Q: What does r²SCAN give for AuCu2(001) (No. 141) (film 23.0 angstroms in thickness)?
A: The density of states within about 0.2 eV of the Fermi level is 0.288 states/eV per atom.

Task: estimate the BEEF-vdW result for Ba3LaO4(010) (No. 12) (film 9.4 angstroms in thickness).
Answer: computed band gap 0.00 eV

Task: estimate the HSE06 result for lead replacing aluminum (Pb_Al) in GaAl2P2As (No. 119) (doped with 5.56% lead).
Answer: computed gap between filled and empty levels 0.000 eV

Q: What does MACE-MPA-0 (machine-learned potential) give for zinc replacing nickel (Zn_Ni) in Pd4NiCuSn2 (No. 47) (1 out of 4)?
A: The substitution energy is -0.04 eV.

Task: estimate the SOGGA result for TaNb2W8(110) (No. 12) (film 9.3 angstroms in thickness).
Answer: density of states within about 0.2 eV of the Fermi level 0.859 states/eV per atom

Task: estimate the r2SCAN+rVV10 result for Li2CrF6 (No. 136).
Answer: computed widest gap near the Fermi level 1.394 eV and computed gap between filled and empty levels 0.597 eV

Task: estimate the TM result for an atomically thin sheet of SbSe (No. 12) (thickness of 3 layers).
Answer: work function 4.73 eV

Task: estimate the r²SCAN result for Y2Pt3Cu(10-10) (No. 194) (film 14.1 angstroms in thickness).
Answer: work function 3.44 eV

Task: estimate the N12-SX result for ordered MoS1.5Se0.5 (No. 26).
Answer: computed band gap 1.52 eV
Experimentally, MoS1.5Se0.5 (alloy, P63/mmc) has an optical gap of 1.79 eV (1 layer, photoluminescence).

Q: What does evGW@r2SCAN give for ordered In0.5Ga1.5Al2N3P (No. 8)?
A: The computed band gap is 0.95 eV.

Q: What does N12-SX give for a neutral oxygen vacancy (V_O) (site 3 of 9) in Mg14Ge5O24 (No. 55) (calculated in a cell of 86 atoms)?
A: The computed widest gap near the Fermi level is 4.120 eV and the computed gap between filled and empty levels is 4.120 eV.

Q: What does TASK give for the (11-20) surface of Li4CaSb2 (R-3m) (9.3 Å film)?
A: The ionization energy is 3.91 eV.